Simulation summary

We ran EAM (force field) on rhombohedral Ag$_{5}$W [R32] and found that its VRH shear modulus G is 36.21 GPa, its Hill-averaged Young's modulus is 98.03 GPa, its elastic stiffness coefficient c$_{11}$ is 164.3 GPa, its elastic stiffness coefficient c$_{12}$ is 97.53 GPa, its elastic stiffness coefficient c$_{13}$ is 69.90 GPa and its elastic stiffness coefficient c$_{33}$ is 202.8 GPa. We ran HSEsol on tetragonal FO$_{4}$Rb$_{3}$ [I4/mmm] and found that its calculated VBM–CBM gap is 0.00 eV. When monoclinic SSe$_{3}$Te$_{4}$W$_{4}$ [Cm] is calculated with HSE06+D3(BJ), the atomic volume is 21.2 Å^3/atom. When monoclinic ordered Cs$_{0.25}$Rb$_{0.75}$O [C2] is calculated with DFT (PBEsol), the compression modulus is 31 GPa. Experiment gives SrAl2O4 (P21) at ambient pressure a band gap of 6.5 eV. We ran DD-r²SCANH on orthorhombic strontium aluminate [Pnma] (at a pressure of 2.5 GPa) and found that its calculated E$_{g}$^dir is 7.822 eV. We ran HSE06 hybrid DFT on BaSr2O3 [P-3m1] and found that its calculated E$_{g}$^dir is 4.153 eV. We ran optB88-vdW on orthorhombic HfN$_{4}$Ta$_{2}$Zr [Pmm2] and found that its electronic DOS in a window of about ±0.2 eV centered on the Fermi energy is 0.313 states/eV per atom. When Ca2CdTeO6 [R3] is calculated with r²SCAN+D3(BJ)-ATM, the atomic volume is 13.1 Å^3/atom. We ran DFT (PBEsol) on tetragonal Li$_{5}$PS [P4/mmm] (under uniaxial strain of -0.8% in the [001] direction) and found that its atomic volume is 13.8 Å^3/atom. Experiment gives Al2O7Si2 (high-pressure phase) a refractive index of 1.757 (at 589 nm, mean index, synthesised above about 100 kbar, possible OH content). When monoclinic Al$_{2}$O$_{7}$Si$_{2}$ [C2/m] is calculated with DFT (PBEsol), the mean clamped-ion dielectric constant is 3.074 and the direction-averaged n(0) is 1.753. We ran HSE06 hybrid DFT on monoclinic As$_{4}$Ca$_{2}$HfZr [P2/m] and found that its compression modulus is 77 GPa. When orthorhombic CdMg$_{4}$STe$_{4}$ [Imm2] is calculated with HSE06 hybrid DFT, the ρ is 3.942 g cm⁻³, the average nearest-neighbor distance is 2.670 angstrom, the a-axis length is 4.481 angstrom, the lattice constant b is 22.46 angstrom, the c is 6.296 angstrom and the mean separation ⟨d⟩ between magnesium and its 4 closest neighbors is 2.746 angstrom. We ran rMS-RPBEl on Heusler Co$_{2}$GaMn and found that its atomic volume is 11.4 Å^3/atom. When orthorhombic Ag$_{3}$CuYZn$_{2}$ [Fmm2] is calculated with DFT (PBEsol), the atomic volume is 16.7 Å^3/atom. We ran r2SCAN meta-GGA on monoclinic GeSi$_{3}$TaTi [C2] and found that its resistivity ρ at 300 K is 12.8 uOhm cm. When tetragonal AsTiV [P4/nmm] is calculated with SCAN, the atomic volume is 15.7 Å^3/atom.